Calculated properties

* MgTa2Se4 (No. 58): r2SCAN bulk modulus K 82 GPa
* Dy3PbB (No. 221): PBEsol calculated density 9.58 g cm⁻³, ΔE vs. competing phases 83 meV atom⁻¹, DOS at the Fermi level 0.28 per eV per atom
* TbMoN3 (No. 80), temperature: 300: Boltzmann equation in r²SCAN κl,avg at T = 300 K (r²SCAN) 1.46 W/m-K, smallest principal value of the lattice thermal conductivity tensor at 300 K from the Boltzmann transport equation with r²SCAN 1.41 W/m-K, κph anisotropy ratio (max/min, 300 K, r2SCAN-BTE) 1.10, mean relative phonon linewidth at 300 K (r2SCAN) 3.2 %, off-diagonal share of the lattice thermal conductivity at 300 K from r2SCAN Boltzmann transport 47.75 %
* BaCuAg (P-6m2), (0001) surface: r2SCAN specific surface energy 0.78 J/m²
* Cu2NiTiO4 (No. 15): r²SCAN+U maximum local magnetic moment 1.67 μB, net magnetization 0.00 T, E(lowest non-FM order) − E(FM) -2 meV per magnetic atom
* CsCl-type calcium telluride: r²SCAN+rVV10 cell volume per atom 29.6 Å³ per atom; vs measured: CaTe (Fm-3m): volume = 31.93 Å³/atom (diffraction)
* PaRuSiP7 (P-3): r2SCAN cell volume per atom 18.1 Å³ per atom
* K14Cu30Au15 (No. 123): PBEsol cell volume per atom 19.3 Å³ per atom
* HgVO3(10-1) (No. 2): r2SCAN specific surface energy 0.37 J/m²
* La4Ir2Sn3Ge2(20-1) (No. 12): r2SCAN vacuum work function 2.68 eV
* TiCoB (No. 63): r2SCAN calculated density 6.13 g cm⁻³, cohesive energy of the solid 5.88 eV per atom, DOS at the Fermi level 0.353 per eV per atom
* BaAg2GeS4 (I222): HSE06 computed band-gap energy 1.67 eV; vs measured: BaAg2GeS4 (I-42m): optical gap = 2.02 eV (at room temperature, by diffuse reflectance, on a polycrystalline sample)
* Sr6CaY2O9(2-1-12) (No. 162): r²SCAN+rVV10 specific surface energy 0.63 J/m²
* NaGa3N3H (No. 156): HSE06 cell volume per atom 11.7 Å³ per atom
* Dy3Er3Pb2B2 (No. 166): r²SCAN, with independent particles extinction coefficient k of the film at 365 nm 3.16, index of refraction of the film at 365 nm 3.40
* CuAlSi2As4 (No. 112): r2SCAN BTE-calculated LTC along the a axis at 300 K using r2SCAN 30.68 W/m-K, lattice thermal cond. κ_latt ∥ b (T = 300 K, r2SCAN, Boltzmann eq.) 30.68 W/m-K, c-axis lattice thermal conductivity at 300 K from the Boltzmann transport equation with r2SCAN 28.14 W/m-K, cutoff MFP giving half of the total lattice thermal conductivity at 300 K by the BTE with the r2SCAN meta-GGA 361.4 nm, average lattice thermal conductivity κL at 300 K without isotope scattering (Boltzmann transport equation, r2SCAN) 30.31 W/m-K, 4-phonon to total scattering rate ratio for heat-carrying modes (phonon BTE, r2SCAN, 300 K) 11.7 %
* LaAgHf2N4(01-11) (No. 164): r2SCAN specific surface energy 1.10 J/m²
* defect chalcopyrite ZnGa2Se4 (I-4): TASK computed direct–fundamental bandgap difference (TASK) 0.00 eV
* (C2H6)(CH4)(HCl)2(PCl2F) (No. 1): r²SCAN+rVV10 shear modulus G 3 GPa, modulus of elasticity in tension 7 GPa
* PdBe2 (No. 166): r2SCAN formation energy -0.41 eV per atom
* Be3Ta2N4 (P-6m2): r2SCAN net magnetization 0.00 Bohr magnetons per atom
* MgW6O12 (No. 146), temperature: 300: Boltzmann equation in r²SCAN lattice thermal conductivity (κxx + κyy + κzz)/3 at 300 K (r2SCAN, BTE) 10.71 W/m-K, smallest principal value of the lattice thermal conductivity tensor at 300 K from the Boltzmann transport equation with r²SCAN 8.46 W/m-K, κph anisotropy ratio (max/min, 300 K, r2SCAN-BTE) 1.80, r2SCAN BTE mode-averaged phonon linewidth normalized by frequency at 300 K 1.12 %, off-diagonal share of the lattice thermal conductivity at 300 K from r2SCAN Boltzmann transport 1.54 %
* Zr2GeN4 (No. 227): r2SCAN formation energy -1.08 eV per atom
* CaFe2Co2 (No. 139): r2SCAN formation energy 0.19 eV per atom
* Ba2Pb3O8(31-1) (No. 12): r2SCAN IP 6.15 eV
* WC-type tantalum arsenide, wavelength: 1240, thickness: 10: r²SCAN+rVV10 CIELAB b* 4, CIELAB chroma 4, solar absorptivity of a planar surface 51 %, visible light transmittance of a film 10 nm thick 21 %, width of the photon-energy interval showing hyperbolic behaviour 0.00 eV, ΔR between polarizations at 1240 nm 2 points
* Ta3Mo4Re2Fe (No. 123): PBEsol minimum eigenvalue of the electron-phonon resistivity tensor ρe-ph at 300 K 11.52 μΩ cm, mean spin polarisation of the phonon-limited current -60 %, unsigned mean current spin polarisation with phonon scattering alone 60 %, max. current spin polarization P_max over all directions (e–ph scattering only) 60 %
* Ni3O4 (No. 65), temperature: 300: Boltzmann equation in r²SCAN+U mean phonon Γ/ω at 300 K (r2SCAN+U BTE) 1.06 %, relative contribution of phonon coherences to the lattice thermal conductivity at 300 K (BTE, r2SCAN+U) 1.06 %
* skutterudite Co2Ge3Te3 (No. 148): r2SCAN calculated density 7.20 g cm⁻³, ΔE vs. competing phases -39 meV atom⁻¹, cohesive energy of the solid 3.63 eV per atom
* Zr4AsP3 (No. 187): r2SCAN cell volume per atom 19.1 Å³ per atom
* ScZr2Rh2PtIn3 (No. 38): LDA shear modulus G 49 GPa, modulus of elasticity in tension 131 GPa
* ZnAl6Si2 (C2/m), (111) surface: r²SCAN+rVV10 vacuum work function 4.24 eV